Calculated properties

RbKCd2F6 (Fm-3m); MS2; computed band-gap energy: 3.31 eV
rutile GeO2 (P42/mnm), -0.8% biaxial strain in the (001) plane; HSE06@PBE; computed band-gap energy: 4.01 eV; vs experiment: unstrained GeO2 (rutile, P42/mnm): optical gap = 5.35 eV (direct-allowed transition)
wurtzite zinc monoxide (P6_3mc), at 4 GPa; PET-OMAD-S (machine-learned potential); atomic volume: 11.5 Å³ per atom; vs experiment: ZnO (P63mc) at ambient pressure: volume = 11.90 Å³/atom (293 K, diffraction)
tungsten(IV) oxide (R3m); rev-vdW-DF2; atomic volume: 11.6 Å³ per atom; vs experiment: WO2 (P21/c): volume = 11.09 Å³/atom (diffraction)
CaZn3O4 (P3m1); DFT (PBEsol); computed minimum direct band gap: 0.567 eV
Pb2ZrNbO6 (P4/mmm), at 9 GPa; DFT (PBE); atomic volume: 13.5 Å³ per atom
MnVO3 (R3c); DFT (r2SCAN) (remark: doubtful: it relaxed to a cell whose proportions differ from the given one's by over 8%); atomic volume: 10.0 Å³ per atom
MoReS4, 2D form, -3% biaxial strain in its plane; r²SCAN+SOC; electronic DOS in a window of about ±0.2 eV centered on the Fermi energy: 0.467 states/eV per atom
HfSnTe4 (P2/m); rev-vdW-DF2; calculated density: 7.039 g/cm^3; average nearest-neighbor distance: 2.901 Å; cell length a: 6.537 Å; b-axis length: 3.950 Å; unit-cell edge length c: 7.380 Å; conventional unit cell angle β: 91.29 °
Ga2B2N3P (Pmm2); DFT (PBE); electronic DOS in a window of about ±0.2 eV centered on the Fermi energy: 0.199 states/eV per atom
Mn2GaAlPb2 (P4mm); DFT (PBEsol); heat of formation: 0.13 eV per atom
Hf3Zr4N7 (C2/m), +3% biaxial strain in the (100) plane; DFT (PBE); atomic volume: 12.4 Å³ per atom
Au5Sb (R32); PET-OMAD-S (machine-learned potential); heat of formation: 0.03 eV per atom
LiAuO (Fddd), -0.75% uniaxial strain along [100]; DFT (r2SCAN); computed band-gap energy: 0.95 eV
Nb2Si (P-3m1); DFT (PBE) (remark: doubtful: it includes the strain energy of another functional's geometry); heat of formation: -0.08 eV per atom
NbW2Mo2 (Cm), +2.4% biaxial strain in the (001) plane; DFT (r2SCAN); electronic DOS in a window of about ±0.2 eV centered on the Fermi energy: 0.441 states/eV per atom; strain energy: 22.56 meV per atom; mean in-plane normal stress in the tension-positive convention: 9.444 GPa
LaScS3 (P3m1); SevenNet-l3i5 (machine-learned potential) (remark: doubtful: it relaxed to a cell whose proportions differ from the given one's by over 8%); C11: 63.04 GPa; C12: 64.69 GPa; C13: 37.08 GPa; C33: 45.27 GPa; C44: 26.65 GPa
BaCaTi2O6 (P4/mmm), +1.5% biaxial strain in the (001) plane, other dimensions held; DFT (PBEsol); average nearest-neighbor distance: 2.114 Å; min. Ti–1NN distance: 1.892 Å; longest Ti–neighbour distance in the first coordination sphere: 2.008 Å
BaMg4Si3 (P4/mmm); PET-MAD-S 1.6 (machine-learned potential); atomic volume: 22.8 Å³ per atom; vs experiment: volume = 22.90 Å³/atom (293 K, diffraction)
Rb2WCl6 (Fm-3m), on the lattice of Cs2WCl6; DFT (PBE); electronic DOS in a window of about ±0.2 eV centered on the Fermi energy: 1.450 states/eV per atom; Voigt–Reuss–Hill shear modulus: 3.16 GPa; polycrystalline Young's modulus (Hill): 7.94 GPa; C11: 9.26 GPa; C12: 3.48 GPa; C44: 3.36 GPa
Fe2CoPd2 (I4mm), on the lattice of Fe2CoNi2; DFT (LDA); electronic DOS in a window of about ±0.2 eV centered on the Fermi energy: 1.275 states/eV per atom; spin polarisation near the Fermi level: -25.40 %; largest atomic spin magnetic moment: 2.605 μ_B
Pb2PH (P3m1); vdW-DF-cx (remark: without LO-TO splitting); highest-frequency Γ mode without LO–TO splitting: 466 cm^-1
PbGe5C2 (P3m1), at 1 GPa; DFT (LDA); electronic DOS in a window of about ±0.4 eV centered on the Fermi energy: 0.198 states/eV per atom
BNT (P4mm), +1.5% biaxial strain in the (001) plane; hybrid DFT (HSE06); computed band-gap energy: 3.84 eV; vs experiment: unstrained Na0.5Bi0.5TiO3 (alloy, R3c): optical gap = 3.03 eV (ceramic, direct-gap Tauc extrapolation, UV-visible Tauc plot)
Al2S3 (R-3c); DFT (PBEsol); calculated density: 2.920 g/cm^3; average nearest-neighbor distance: 2.371 Å; cell length a: 6.023 Å; unit-cell edge length c: 16.30 Å; average distance from the Al site to its 6 nearest neighbors: 2.408 Å; vs experiment: density = 2.36 g/cm³ (γ)
Cr6C5 (C2/m); LAK (remark: doubtful: it includes the strain energy of another functional's geometry); heat of formation: 0.35 eV per atom
Mn2NiS2Se (P3m1), +2% biaxial strain in the (11-20) plane; revPBE (remark: doubtful); electronic DOS in a window of about ±0.2 eV centered on the Fermi energy: 0.425 states/eV per atom; spin polarisation near the Fermi level: 36.48 %; largest atomic spin magnetic moment: 4.034 μ_B
germanium(II) selenide, 2D form, +2.4% uniaxial strain along a shortest lattice vector, other dimensions held; DFT (LDA); computed minimum direct band gap: 0.967 eV
BaAg2Se2 (I4/mmm), +1% biaxial strain in the (001) plane; HSE06@PBE; computed band-gap energy: 1.23 eV
ScPb2NbO6 (Pmm2); DFT (PBE) (remark: doubtful); direction-averaged hole mass m_h (harmonic mean): 0.525 mₑ
MnFe3 (Pm-3m); DFT (PBEsol) (remark: doubtful); atomic volume: 10.5 Å³ per atom
wurtzite aluminium antimonide (P6_3mc); DFT (r2SCAN); atomic volume: 29.6 Å³ per atom; vs experiment: AlSb (F-43m): volume = 28.86 Å³/atom (diffraction)